According to DFT-HSE06, Tl₂BiSbTe₄ [P2/m] has a calculated E_g^dir of 0.46 eV.
According to DFT-HSE06, Mg6Bi2PN [Fm-3m] has a calculated E_g^dir of 0.97 eV and a calculated electronic band gap E_g with SOC included of 0.55 eV.
Measurements on Cu2HgGeS4 (Pmn21) find a band gap of 1.6 eV (high-temperature orthorhombic) and a density of 5.5185 g/cm³ (high-temperature orthorhombic, calculated from X-ray cell). At the r2SCANh level, wurtzite-stannite Cu₂HgGeS₄ [Pmn2₁] shows a calculated E_g^dir of 1.04 eV, a density of 5.52 g/cm^3 and a formation energy with respect to competing phases of -13 meV atom⁻¹.
In the lab, HgAl2Te4 (I-4) shows a density of 5.81 g/cm³ (defect chalcopyrite (uncertain)). According to DFT-HSE06, HgAl2Te4 [I-4] has a calculated E_g^dir of 1.93 eV, a calculated electronic band gap E_g with SOC included of 1.64 eV, a density of 5.52 g/cm^3 and a formation energy with respect to competing phases of -19 meV atom⁻¹.
At the DFT-HSE06 level, LaSc₃Se₆ (lanthanum scandium selenide) [P2₁/m] shows a calculated E_g^dir of 1.05 eV and a calculated electronic band gap E_g with SOC included of 0.99 eV.
At the r2SCAN+rVV10 level, Sc3InS6 [C2/c] shows a calculated E_g^dir of 1.60 eV.
At the DFT-HSE06 level, LiIn₂PSe₂ [Cc] shows a calculated E_g^dir of 1.96 eV and a density of 4.49 g/cm^3.
At the DFT-HSE06 level, CdBe2S3 [Fdd2] shows a calculated E_g^dir of 3.97 eV.
At the DFT-HSE06 level, bismuth indate [Pna2₁] shows a calculated E_g^dir of 4.29 eV.
At the DFT-HSE06 level, CsTlF₄ (cesium thallium fluoride) [Pbcm] shows a calculated E_g^dir of 4.68 eV.
At the DFT-HSE06 level, rubidium dititanate [C2/m] shows a calculated E_g^dir of 5.15 eV and a calculated electronic band gap E_g with SOC included of 5.15 eV.
Experimentally, Li2SnTeO6 (Pnn2) has a band gap of 4.0 eV. According to HSE06+D3, Li2SnTeO6 [Pnn2] has a calculated E_g^dir of 4.55 eV, a calculated electronic band gap E_g with SOC included of 4.55 eV, a density of 5.62 g/cm^3 and a formation energy with respect to competing phases of -13 meV atom⁻¹.